Simulation summary

SCAN predicts that SrCdO2 (P4/mmm) has a density of states within about 0.2 eV of the Fermi level of 0.082 states/eV per atom.

r2SCAN+rVV10 predicts that MoO2I2 (C2/c) (at 4 GPa) has a lowest optical phonon at the zone centre (negative if imaginary) of 46.72 cm⁻¹.

HISS gives Nb2Mn3Sn (R-3m) a theoretical band gap of 0.00 eV.

DD-RSH-CAM gives MgZnS2 (P3m1) a theoretical band gap of 4.41 eV.

WC predicts that Mg5ZnO6 (R32) (-0.5% (0001) biaxial strain) has a volume of 11.2 Å³/atom.

SevenNet-l3i5+D3(BJ) (machine-learned potential) predicts that Li3Au3HF5 (Cm) (remark: doubtful: the cell and its end members may not have kept one structure) has an energy of mixing from LiAuH2 and LiAuF2 in the R-3m structure of -52.66 meV/atom.

HISS predicts that WRuNi2 (I4/mmm) has a bulk modulus of 310 GPa.

r2SCAN predicts that SrCaRh2Sn2 (Imma) has a mean distance from Ca to its 8 nearest neighbours of 3.198 Å.

PBEsol gives scheelite-type YVO4 (I41/a) a mean lattice thermal conductivity at 300 K of 6.645 W/(m K), a lattice thermal conductivity across the c axis at 300 K of 7.037 W/(m K), a lattice thermal conductivity along the c axis at 300 K of 5.861 W/(m K) and a mean lattice thermal conductivity at 300 K with a single isotope of each element of 6.647 W/(m K). Measurements on YVO4 (I41/amd) find a thermal conductivity of 9.5 W/(m K) (single crystal, along c, undoped, approximate literature average), a thermal conductivity of 8.9 W/(m K) (in the basal plane, 295 K, quasi-one-dimensional flash method) and a thermal conductivity of 12.1 W/(m K) (along c, 295 K, quasi-one-dimensional flash method).

PBEsol predicts that MnFeB2 (Amm2) (+3% (001) biaxial strain) has a volume of 8.2 Å³/atom.

MACE-MPA-0 (machine-learned potential) predicts that BAl4As5 (I-4) has an elastic constant C44 of 46.00 GPa, a Poisson's ratio (Hill average) of 0.310, a Vickers hardness (empirical estimate) of 5.362 GPa, a longitudinal speed of sound in a polycrystal of 5.796 km/s, a transverse speed of sound in a polycrystal of 3.042 km/s and an elastic Debye temperature of 365.1 K.

PBEsol predicts that Sc2ZrZn (P4/mmm) has a volume of 20.3 Å³/atom.